{"formula": "Cu2ZrP2", "sg": "P-3m1", "case": "+3% uniaxial strain along [0001]", "xc": "DFT (LDA)", "volume [Å³ per atom]": 14.9}
{"formula": "HfVS4", "sg": "P2/m", "xc": "r2SCAN+D3(BJ)", "volume [Å³ per atom]": 19.8}
{"formula": "CaPt5", "sg": "P6/mmm", "case": "lattice parameters set to CePt5 values", "xc": "DFT-PBEsol", "mean distance to the nearest neighbour [Å]": 2.734, "mean distance from the Ca site to its 18 nearest neighbours [Å]": 3.320}
{"formula": "Mg5ZnO6", "sg": "P-3m1", "case": "(0001)-plane biaxial strain: +2.25%", "xc": "PET-OMat-S (machine-learned potential)", "mean lattice thermal conductivity at 300 K [W/(m K)]": 8.012, "lattice thermal conductivity across the c axis at 300 K [W/(m K)]": 9.237, "lattice thermal conductivity along the c axis at 300 K [W/(m K)]": 5.563, "mean lattice thermal conductivity at 300 K with a single isotope of each element [W/(m K)]": 8.220}
{"formula": "AgSc2AsSe2", "sg": "I-4m2", "xc": "DFT (r2SCAN)", "theoretical smallest direct gap [eV]": 1.869}
{"formula": "Zr2CoSi2", "sg": "C2/m", "case": "-3% uniaxial strain along [100]", "xc": "hybrid DFT (HSE06)", "volume [Å³ per atom]": 15.5}
{"formula": "Al4Se3S2", "sg": "C2/m", "case": "lattice parameters set to In4Se3S2 values", "xc": "DFT-PBEsol", "remark": "without LO-TO splitting", "highest zone-center phonon [cm⁻¹]": 313}
{"formula": "MoRh3Al2", "sg": "P4/mmm", "xc": "rSCAN", "density of states within about 0.2 eV of the Fermi level [states/eV per atom]": 0.358}
{"formula": "B-V2O5", "sg": "C2/c", "experimental value": "V2O5 (Pmmn): smallest direct gap = 2.3 eV (powder, diffuse reflectance)", "xc": "AM05", "theoretical smallest direct gap [eV]": 1.485}
{"formula": "CuAl2SbSe2", "sg": "I-4m2", "xc": "DFT-PBEsol", "volume [Å³ per atom]": 23.9}
{"formula": "Al3As2Sb", "sg": "Cmc21", "xc": "DFT-PBEsol", "formation energy [eV per atom]": -0.31}
{"formula": "CdAs2", "sg": "I4122", "case": "under uniaxial strain of -0.75% in the [110] direction", "xc": "hybrid DFT (HSE06)", "volume [Å³ per atom]": 25.4}
{"formula": "RuCu", "sg": "Pmma", "xc": "HSE12", "bulk modulus [GPa]": 199}
{"formula": "MgHfIrRh", "sg": "F-43m", "xc": "hybrid DFT (HSE06)", "volume [Å³ per atom]": 15.9}
{"formula": "CaAgTeI", "sg": "R-3m", "xc": "DSH", "theoretical smallest direct gap [eV]": 3.603}
{"formula": "Ti2Pt3", "sg": "C2/m", "xc": "r2SCAN+rVV10", "formation energy [eV per atom]": -0.97}
{"formula": "LaZnSn2", "sg": "P4/nmm", "xc": "DFT-PBEsol", "density of states within about 0.2 eV of the Fermi level [states/eV per atom]": 0.452, "shear modulus (Hill average) [GPa]": 36.65, "Young's modulus (Hill average) [GPa]": 91.95, "elastic constant C11 [GPa]": 114.3, "elastic constant C12 [GPa]": 43.14, "elastic constant C13 [GPa]": 46.03}
{"formula": "monoclinic Cu2GeS3", "sg": "Cc", "case": "+0.75% biaxial strain in the (001) plane", "xc": "DFT (r2SCAN)", "longest distance from Ge to its first shell of neighbours [Å]": 2.349, "strain normal to the (001) plane [%]": -0.494}
{"formula": "Ba4Hf3TiO12", "sg": "Amm2", "xc": "M06-2X", "theoretical band gap [eV]": 7.88}
{"formula": "RbAlC2O6", "sg": "R-3", "xc": "PET-OMat-S (machine-learned potential)", "elastic constant C44 [GPa]": 19.03, "Poisson's ratio (Hill average)": 0.260, "longitudinal speed of sound in a polycrystal [km/s]": 5.914, "transverse speed of sound in a polycrystal [km/s]": 3.368, "elastic Debye temperature [K]": 478.6}
{"formula": "NbMoSeTe3", "sg": "P3m1", "xc": "rVV10", "volume [Å³ per atom]": 26.1}
{"formula": "ZrAgAl", "sg": "P-6m2", "case": "uniaxial ε_[0001] = +1.5%, ε⊥ = 0", "xc": "BLYP", "remark": "without LO-TO splitting", "highest zone-center phonon [cm⁻¹]": 278}
{"formula": "SrPbCdO2ICl", "sg": "Cm", "xc": "hybrid DFT (HSE06)", "theoretical band gap [eV]": 3.74}
{"formula": "Cd2ZnO3", "sg": "Cc", "xc": "SevenNet-0 (machine-learned potential)", "volume [Å³ per atom]": 15.3}